ordered LiGa$_{1.5}$Al$_{0.5}$In (Immm) by SevenNet-l3i5 (machine-learned potential) (remark: without LO-TO splitting) -> maximum zone-center phonon frequency (no LO-TO splitting) 302 cm⁻¹
C2 Cr1 Mo2 N2 Nb1 (P$\bar{3}$m1) by MACE-MPA-0 (machine-learned potential) -> bulk modulus B 381 GPa
hafnium niobium sulfide Hf$_{3}$NbS$_{8}$ (R$\bar{3}$m) by PET-OMat-S (machine-learned potential) (remark: doubtful: it includes the strain energy of another functional's geometry) -> E$_{form}$ -1.40 eV per atom
FeCoC (P2/m), spins 90° spiral by WC -> magnetic moment 0.00 μB/atom
Au$_{2}$Sn$_{3}$Pb intermetallic (P$\bar{4}$m2) by DFT-LDA (remark: doubtful: it includes the strain energy of another functional's geometry) -> total energy with respect to the Pn$\bar{3}$m-ordered phase -4.550 meV per atom
Mo2NiCuAl6 (Amm2) by PET-OMat-S (machine-learned potential) (remark: without LO-TO splitting) -> maximum zone-center phonon frequency (no LO-TO splitting) 385 cm⁻¹
beta-Ga$_{2}$Se$_{3}$, uniaxial strain ∥ [001]: +2% by r2SCAN meta-GGA -> lattice parameter along the a axis 6.744 angstrom, b-axis lattice constant 11.73 angstrom, unit cell dimension c 6.824 angstrom, theoretical density 4.918 g/cm^3, mean nearest-neighbor separation 2.389 angstrom, minimum first-shell coordination distance d$_{min}$ of Se 2.338 angstrom; vs measured: Ga2Se3 (Cc): a = 6.66 Å (diffraction structure determination, on the paper's own axes)
bcc Au by r2SCAN meta-GGA -> DOS within ~0.2 eV of E$_{F}$ 0.270 states/eV per atom, average electron speed at the Fermi level 14.65 10⁵ m/s
titanium niobium nitride TiNbN$_{2}$ (P4/mmm) by mBEEF -> DOS within ~0.2 eV of E$_{F}$ 0.455 states/eV per atom, average electron speed at the Fermi level 8.043 10⁵ m/s
TaTcIrAl intermetallic (P4$_{2}$/mmc) by optB88-vdW -> DOS within ~0.4 eV of E$_{F}$ 0.176 states/eV per atom
ordered Pb$_{2}$SnS$_{1.5}$Se$_{1.5}$ (Cm), -1% biaxial strain parallel to (100) by r2SCAN meta-GGA -> atomic volume 27.5 Å3/atom
Ti$_{2}$Co$_{5}$NiAl$_{4}$ intermetallic (I4/mmm) by r2SCAN meta-GGA -> C33 280.1 GPa, C44 119.9 GPa, Poisson's ratio (Hill) 0.326, polycrystalline longitudinal sound velocity 6.738 km/s, transverse sound velocity v$_{t}$ of the polycrystalline aggregate 3.427 km/s, Debye temperature from elastic constants 500.5 K
Ag6 O7 Si2 (C2/m) by sX-LDA -> theoretical direct gap E$_{g}$,dir 1.481 eV
Ta2Zr2S6TeSe (Cm), on the lattice of Ta2Pt2S6TeSe by DFT (PBEsol) -> DOS within ~0.4 eV of E$_{F}$ 0.386 states/eV per atom
PbHgZn2Se4 (P3m1) by MACE-MPA-0 (machine-learned potential) -> E$_{form}$ -0.47 eV per atom
Sn3Mg2Se2Te3 (Immm), -0.75% biaxial strain in the (001) plane by HSE06 hybrid DFT -> theoretical electronic band gap 0.56 eV
hafnium molybdenum cobalt silicide HfMoCo$_{2}$Si$_{4}$ (Pmmm) by DFT (PBEsol) -> bulk modulus B 187 GPa
C6Br4O6Ru2 (C2/m), at 8 GPa by evGW0@r²SCAN -> theoretical direct gap E$_{g}$,dir 4.585 eV
GaSiGe2C3N (Pm) by DFT (PBEsol) -> reciprocal of the direction-averaged inverse hole effective mass 0.559 m_0
Pb5BeS3Se3 (P3m1), on the lattice of Hg5BeS3Se3 by HSE06 hybrid DFT -> theoretical direct gap E$_{g}$,dir 0.978 eV
lithium yttrium oxide LiYO$_{2}$ (P4/nmm), constrained to the LiBiO$_{2}$ lattice by DD-RSH-CAM -> theoretical electronic band gap 4.71 eV
Ti$_{5}$In intermetallic (Cmmm) by DFT (PBEsol) -> E$_{form}$ -0.10 eV per atom
manganese iron rhodium germanide MnFeRhGe (F$\bar{4}$3m), -0.8% biaxial strain parallel to (111) by DFT-LDA -> μ$_{orb}$ of the most magnetic element 0.037 μB
iron indium oxide FeInO$_{4}$ (I4$_{1}$md), constrained to the FeAlO$_{4}$ lattice by r2SCAN meta-GGA -> mean nearest-neighbor separation 1.761 angstrom, In-site bond length averaged over the 6 nearest neighbours 1.969 angstrom
Ag2 Se1 Te2 (C2/m) by M11-L -> DOS within ~0.2 eV of E$_{F}$ 0.605 states/eV per atom
Cs1 La1 O1 Te1 (R3m) by r2SCAN meta-GGA -> E$_{form}$ -2.12 eV per atom
hafnium iron nitride Hf$_{2}$FeN (R3m) by DFT (PBEsol) -> DOS within ~0.2 eV of E$_{F}$ 0.522 states/eV per atom, average electron speed at the Fermi level 2.987 10⁵ m/s, spin polarization near the Fermi level -7.40 %, maximum local spin moment 1.066 μB
Sc$_{3}$Zn intermetallic (Pm$\bar{3}$m) by r2SCAN meta-GGA (remark: without LO-TO splitting) -> maximum zone-center phonon frequency (no LO-TO splitting) 272 cm⁻¹
lead aluminum zirconium oxide PbAl$_{2}$ZrO$_{6}$ (R32) by r²SCAN+rVV10 -> average electron effective mass 1.30 m_0
Ag1 Cu1 Hg1 S4 Zr1 (I$\bar{4}$) by HSE06 hybrid DFT -> theoretical direct gap E$_{g}$,dir 1.725 eV
NpI3 (P63/m) by DFT (PBEsol) (remark: not the ground state) -> bulk modulus B 27 GPa
GdPdAl intermetallic (Pnma) by DFT (PBEsol) (remark: without LO-TO splitting) -> maximum zone-center phonon frequency (no LO-TO splitting) 280 cm⁻¹